{"compound": "Ti5CN4", "space_group": "P-6m2", "method": "rev-vdW-DF2", "theoretical band gap [eV]": 0.0}
{"compound": "BeCu2GeSe4", "space_group": "I-42m", "method": "PBEsol", "density of states within about 0.2 eV of the Fermi level [states/eV per atom]": 0.105, "shear modulus (Hill average) [GPa]": 32.35, "Young's modulus (Hill average) [GPa]": 84.52, "elastic constant C11 [GPa]": 98.53, "elastic constant C12 [GPa]": 57.01, "elastic constant C13 [GPa]": 59.84}
{"compound": "Mg2SiO4", "space_group": "P-3m1", "system": "+3% (0001) biaxial strain, out-of-plane dimension fixed", "expt.": "unstrained Mg2SiO4 (forsterite, Pnma): band gap = 7.8 eV", "method": "DD-RSH-CAM", "theoretical band gap [eV]": 8.8}
{"compound": "BaCa2P2", "space_group": "P-3m1", "system": "+3% strain along [11-20], no Poisson relaxation", "method": "HSE06", "theoretical band gap [eV]": 2.1}
{"compound": "Rb4Sr4AsPBi2", "space_group": "I4mm", "method": "PBEsol", "formation energy [eV/atom]": -0.7}
{"compound": "CdZnGe", "space_group": "Cmcm", "method": "PBEsol", "remark": "doubtful: the cell's symmetry or starting geometry may have kept it from a lower structure", "density [g/cm³]": 7.082, "mean distance to the nearest neighbour [Å]": 2.647, "lattice constant a [Å]": 4.201, "lattice constant b [Å]": 7.291, "lattice constant c [Å]": 7.667, "mean distance from the Cd site to its 12 nearest neighbours [Å]": 3.093}
{"compound": "YZn2Al", "space_group": "Amm2", "method": "PET-OMat-S (machine-learned potential)", "volume [Å³/atom]": 19}
{"compound": "CdAs2", "space_group": "I4122", "system": "+1.6% axial strain in the [001] direction", "method": "HSE06", "lowest optical phonon at the zone centre (negative if imaginary) [cm⁻¹]": 53.61}
{"compound": "Rb4K2OTe2", "space_group": "I4/mmm", "method": "r²SCAN+D3(BJ)-ATM", "hole mass (harmonic mean over directions) [m_e]": 0.728, "highest zone-centre vibration of the computed cell [cm⁻¹]": 326.0, "energy of mixing from Rb6OTe2 and K6OTe2 in the Fm-3m structure [meV/atom]": 3.485}
{"compound": "Zr2HfC2N", "space_group": "P-3m1", "method": "PET-OMAD-S (machine-learned potential)", "lowest optical phonon at the zone centre (negative if imaginary) [cm⁻¹]": 137.3}
{"compound": "ordered HgS0.25Se0.25Te0.5", "space_group": "R-3m", "system": "1.5 GPa", "method": "r2SCAN", "density of states within about 0.2 eV of the Fermi level [states/eV per atom]": 0.535}
{"compound": "Mg3Zn2Se2Te3", "space_group": "R3m", "method": "PBEsol", "remark": "without LO-TO splitting", "highest zone-center phonon [cm-1]": 317}
{"compound": "HfSeH2", "space_group": "R-3m", "system": "-2% biaxial strain in the (0001) plane", "method": "r²SCAN+rVV10", "energy relative to the unstrained cell [meV/atom]": 8.805, "mean in-plane stress, positive in tension [GPa]": -5.638}
{"compound": "ordered CdSnP1.5Sb0.5", "space_group": "C2", "system": "(010)-plane biaxial strain: +1.5%", "method": "PBEsol", "lowest optical phonon at the zone centre (negative if imaginary) [cm⁻¹]": 48.71}
{"compound": "Sc3Zr3Ru3CuPt2", "space_group": "Imm2", "method": "HSE06", "volume [Å³/atom]": 17}
{"compound": "rutile SnO2", "space_group": "P42/mnm", "system": "+2.4% axial strain in the [001] direction", "expt.": "unstrained SnO2 (tetragonal, P42/mnm): band gap = 3.6 eV", "method": "HSE06", "theoretical smallest direct gap [eV]": 2.616}
{"compound": "ordered Cd0.25Hg0.75Te0.25Se0.75", "space_group": "Cm", "method": "Stillinger-Weber (force field)", "volume [Å³/atom]": 29}
{"compound": "TaVGa", "space_group": "Imma", "method": "optB88-vdW", "remark": "doubtful: it includes the strain energy of another functional's geometry", "formation energy [eV/atom]": -0.2}
{"compound": "Bi2InTe4Cl", "space_group": "C2/m", "method": "r2SCAN", "remark": "doubtful", "mean electronic relative permittivity": 12.91, "long-wavelength refractive index (mean over directions)": 3.593}
{"compound": "ReAl5", "space_group": "Amm2", "method": "AM05", "theoretical band gap [eV]": 0.0}
{"compound": "MoIrSi", "space_group": "Imma", "system": "in the MoIrAl lattice", "method": "HSE06", "theoretical band gap [eV]": 0.0}
{"compound": "GaAsSSe3", "space_group": "P1", "method": "PBEsol", "remark": "doubtful", "mean electronic relative permittivity": 9.644, "long-wavelength refractive index (mean over directions)": 3.105}
{"compound": "Mn2RhGe", "space_group": "P4/mmm", "method": "r²SCAN+rVV10", "magnetic moment [μB/atom]": 1.9}
{"compound": "cubic ThO2", "system": "3 GPa", "expt.": "ThO2 (Fm-3m) at ambient pressure: volume = 14.57 Å³/atom (diffraction)", "method": "r2SCAN", "volume [Å³/atom]": 14}
{"compound": "RbMg4P2Sb", "space_group": "P4/mmm", "method": "PBEsol", "elastic constant C13 [GPa]": 9.04, "elastic constant C33 [GPa]": 39.36, "elastic constant C44 [GPa]": 1.19}
{"compound": "MgZnHg4Se4Te2", "space_group": "Cm", "method": "PBEsol", "volume [Å³/atom]": 29}
{"compound": "MgSnO3", "space_group": "Pnma", "system": "in the CdSnO3 lattice", "method": "TASK", "theoretical smallest direct gap [eV]": 3.085}
{"compound": "GaNbO4", "space_group": "I-4m2", "method": "PBEsol", "elastic constant C13 [GPa]": 143.0, "elastic constant C33 [GPa]": 188.8, "elastic constant C44 [GPa]": 33.84, "Poisson's ratio (Hill average)": 0.378, "longitudinal speed of sound in a polycrystal [km/s]": 6.879, "transverse speed of sound in a polycrystal [km/s]": 3.048}
{"compound": "MgCN2", "space_group": "R-3m", "system": "-0.8% axial strain in the [11-20] direction", "method": "HSE06", "volume [Å³/atom]": 11}
{"compound": "Sr2MnMgO2Se2", "space_group": "Cm", "method": "r2SCAN", "remark": "doubtful", "electron effective mass [m_e]": 1.17}
{"compound": "NbAl5", "space_group": "P6322", "method": "WC", "density of states within about 0.4 eV of the Fermi level [states/eV per atom]": 0.575}
{"compound": "Sc2YAl2N5", "space_group": "R-3m", "method": "PET-MAD-S 1.6 (machine-learned potential)", "remark": "without LO-TO splitting", "highest zone-center phonon [cm-1]": 736}